We ran DFT-r2SCAN on Ti5ON3 (R-3m, no. 166) (remark: the magnetic order is undecided) and found that its largest local moment is 0.14 μ_B, its magnetisation μ0M is 0.10 T, its Fermi-level spin polarization magnitude is 10 % and its energetic preference for ferromagnetism over the lowest-lying alternative ordering is 2 meV per magnetic atom.
When Sn3CrAg4Te8 (R-3m, no. 166) is calculated with DFT-r2SCAN, the largest local moment is 3.52 μ_B, the magnetisation μ0M is 0.09 T, the Fermi-level spin polarization magnitude is 24 % and the energetic preference for ferromagnetism over the lowest-lying alternative ordering is 31 meV per magnetic atom.
We ran r2SCAN+U+rVV10 on CoCr3Cl12 (P2) (remark: the magnetic order is undecided) and found that its largest local moment is 2.74 μ_B, its magnetisation μ0M is 0.30 T and its energetic preference for ferromagnetism over the lowest-lying alternative ordering is 0.0 meV per magnetic atom.
When Bi12Zn6GdCa5Sr5K (Cm, no. 8) is calculated with r2SCAN+rVV10 (remark: the magnetic order is undecided), the largest local moment is 7.07 μ_B, the magnetisation μ0M is 0.09 T and the energetic preference for ferromagnetism over the lowest-lying alternative ordering is -1 meV per magnetic atom.
We ran DFT-r2SCAN on L10 FePt (P4/mmm) and found that its largest local moment is 3.29 μ_B, its magnetisation μ0M is 1.49 T, its Fermi-level spin polarization magnitude is 56 % and its energetic preference for ferromagnetism over the lowest-lying alternative ordering is 25 meV per magnetic atom. When it is measured, the ordered moment is 2.8 μB (for Fe, by neutron diffraction, on a bulk sample) and the net moment is 1.7 μB/atom.
We ran r2SCAN+rVV10 on AgAc3S2 (Cmcm, no. 63) and found that its largest local moment is 0.05 μ_B, its magnetisation μ0M is 0.03 T and its Fermi-level spin polarization magnitude is 7 %.
We ran DFT-r2SCAN on WNiN2 (P63/mmc, no. 194) and found that its largest local moment is 1.37 μ_B, its magnetisation μ0M is 0.00 T, its Fermi-level spin polarization magnitude is 0.00 % and its energetic preference for ferromagnetism over the lowest-lying alternative ordering is -93 meV per magnetic atom.
When Zn14Ni2Si17P31 (P2, no. 3) is calculated with r2SCANh, the largest local moment is 1.03 μ_B and the magnetisation μ0M is 0.01 T.
We ran DFT-r2SCAN on Ce6VO12 (R-3) and found that its largest local moment is 1.54 μ_B, its magnetisation μ0M is 0.21 T, its Fermi-level spin polarization magnitude is 100 % and its energetic preference for ferromagnetism over the lowest-lying alternative ordering is 78 meV per magnetic atom.
When InCd8Ni9Mn3 (Pm, no. 6) is calculated with DFT-r2SCAN (remark: the magnetic order is undecided), the largest local moment is 3.68 μ_B, the magnetisation μ0M is 0.51 T, the Fermi-level spin polarization magnitude is 2 % and the energetic preference for ferromagnetism over the lowest-lying alternative ordering is 3 meV per magnetic atom.
We ran r2SCAN+rVV10 on FeNdSi (P4/nmm, no. 129) (remark: 4f moments left out) and found that its largest local moment is 2.41 μ_B, its magnetisation μ0M is 0.00 T, its Fermi-level spin polarization magnitude is 0.00 % and its energetic preference for ferromagnetism over the lowest-lying alternative ordering is -102 meV per magnetic atom. Experiment gives it a saturation moment per atom of 0.467 μB (PbFCl type).
We ran DFT-r2SCAN on Cr2AlO5 (Cmcm, no. 63) and found that its largest local moment is 2.05 μ_B, its magnetisation μ0M is 0.71 T, its Fermi-level spin polarization magnitude is 100 % and its energetic preference for ferromagnetism over the lowest-lying alternative ordering is 7 meV per magnetic atom.
When Lu3Ti2Pt3 (P63/mcm) is calculated with DFT-r2SCAN, the largest local moment is 0.69 μ_B, the magnetisation μ0M is 0.20 T, the Fermi-level spin polarization magnitude is 4 % and the energetic preference for ferromagnetism over the lowest-lying alternative ordering is 18 meV per magnetic atom.
When OsSrBaLiO6 (F-43m, no. 216) is calculated with DFT-r2SCAN, the largest local moment is 0.45 μ_B, the magnetisation μ0M is 0.09 T and the energetic preference for ferromagnetism over the lowest-lying alternative ordering is 15 meV per magnetic atom.
When Al5Ni29P5 (P4mm, no. 99) is calculated with DFT-r2SCAN (remark: the magnetic order is undecided), the largest local moment is 0.97 μ_B, the magnetisation μ0M is 0.08 T, the Fermi-level spin polarization magnitude is 51 % and the energetic preference for ferromagnetism over the lowest-lying alternative ordering is 0.0 meV per magnetic atom.
When MnRuAl2 (Fm-3m) is calculated with DFT-r2SCAN (remark: the magnetic order is undecided), the largest local moment is 3.39 μ_B, the magnetisation μ0M is 0.72 T, the Fermi-level spin polarization magnitude is 18 % and the energetic preference for ferromagnetism over the lowest-lying alternative ordering is 4 meV per magnetic atom.
When Al2Ag6V (I4/mmm, no. 139) is calculated with DFT-r2SCAN, the largest local moment is 0.93 μ_B, the magnetisation μ0M is 0.00 T, the Fermi-level spin polarization magnitude is 0.00 % and the energetic preference for ferromagnetism over the lowest-lying alternative ordering is -23 meV per magnetic atom.
We ran r2SCAN+rVV10 on CuY4Te3 (Pm-3m, no. 221) and found that its largest local moment is 0.16 μ_B, its magnetisation μ0M is 0.08 T, its Fermi-level spin polarization magnitude is 52 % and its energetic preference for ferromagnetism over the lowest-lying alternative ordering is 9 meV per magnetic atom.
We ran DFT-r2SCAN on La2CoSi (P63/mmc) and found that its largest local moment is 0.81 μ_B, its magnetisation μ0M is 0.08 T, its Fermi-level spin polarization magnitude is 21 % and its energetic preference for ferromagnetism over the lowest-lying alternative ordering is 19 meV per magnetic atom.
When Au2FeMn2 (I4/mmm, no. 139) is calculated with DFT-r2SCAN, the largest local moment is 3.91 μ_B, the magnetisation μ0M is 0.00 T, the Fermi-level spin polarization magnitude is 0.00 % and the energetic preference for ferromagnetism over the lowest-lying alternative ordering is -23 meV per magnetic atom.
When Sc9CsTe12 (P-31m, no. 162) is calculated with r2SCAN+rVV10 (remark: the magnetic order is undecided), the largest local moment is 0.10 μ_B, the magnetisation μ0M is 0.01 T, the Fermi-level spin polarization magnitude is 5 % and the energetic preference for ferromagnetism over the lowest-lying alternative ordering is 1 meV per magnetic atom.
When Rh3Mo2VTi2C4 (P63/mmc, no. 194) is calculated with DFT-r2SCAN (remark: the magnetic order is undecided), the largest local moment is 0.82 μ_B, the magnetisation μ0M is 0.11 T, the Fermi-level spin polarization magnitude is 15 % and the energetic preference for ferromagnetism over the lowest-lying alternative ordering is 0.0 meV per magnetic atom.
We ran r2SCAN+U on Ca5Mo4O20As (I41/a, no. 88) and found that its largest local moment is 0.15 μ_B, its magnetisation μ0M is 0.03 T, its Fermi-level spin polarization magnitude is 100 % and its energetic preference for ferromagnetism over the lowest-lying alternative ordering is 5 meV per magnetic atom.
When Al3Au2O6 (P-62m, no. 189) is calculated with DFT-r2SCAN, the largest local moment is 0.13 μ_B, the magnetisation μ0M is 0.02 T, the Fermi-level spin polarization magnitude is 54 % and the energetic preference for ferromagnetism over the lowest-lying alternative ordering is 17 meV per magnetic atom.